Q: What does GGA-PBEsol give for Bi at the Ta position in N2 Ta1 W1 [Cmc2₁] (1 out of 8)?
A: The density of states within about 0.4 eV of the Fermi level is 0.360 states/eV per atom.

Task: estimate the GGA-PBEsol result for an ordered TaW₄.₅Mo₀.₅(101̄0) slab [P3̄m1] (film 3.9 angstroms in thickness).
Answer: density of states within about 0.2 eV of the Fermi level 0.890 states/eV per atom

Task: estimate the r²SCAN result for a neutral vacant Ca site (20-fold site) in Al2 Ca3 Pt7 [C2/m] (vs. pure elements, 36 atoms/cell).
Answer: formation energy 2.51 eV

Task: estimate the SOGGA result for a silver sulphide(001) slab [P2₁2₁2₁] (film 10.6 angstroms in thickness).
Answer: ionization potential 5.29 eV

Q: What does HSE give for a neutral Zr vacancy (14-fold site) in Zr6NiGa2 [P-62m] (27-atom cell)?
A: The density of states within about 0.4 eV of the Fermi level is 0.764 states/eV per atom.

Q: What does mBEEF give for GeBi2Te4 [R-3m]?
A: The computed widest gap near the Fermi level is 0.709 eV and the computed gap between filled and empty levels is 0.709 eV.
As measured, it has a band gap of 0.2 eV.

Q: What does MS0 give for a Cr1 Li1 Se2(112̄0) slab [P3̄m1] (film 10.9 angstroms in thickness)?
A: The largest spin moment on one atom is 3.031 μB.

Q: What does r²SCAN give for neutral interstitial H in Al1 Ca3 Na3 Sb4 [P6₃mc] (44-atom simulation cell)?
A: The largest shift of a host atom is 0.584 Å.